DFT results

| Formula | Space group | System | Method | Calculated smallest direct gap [eV] | measured |
|---|---|---|---|---|---|
| LaYO3 | P3m1 | (11-20) surface, 7.6 Å film | vdW-DF-cx | 2.676 | - |
| chalcopyrite cadmium tin arsenide | I4̄2d | - | HSE06+D3(BJ) | 0.235 | band gap = 0.26 eV (chalcopyrite) |
| brookite titanium dioxide(010) surface | Pbca | film thickness 13.9 Å | DFT-HSE06 | 3.769 | bulk TiO2 (brookite, Pbca): band gap = 3.2 eV |
| zincblende aluminum nitride | - | - | PBE0@PBE | 5.951 | AlN (F-43m): smallest direct gap = 5.93 eV (film, spectroscopic ellipsometry) |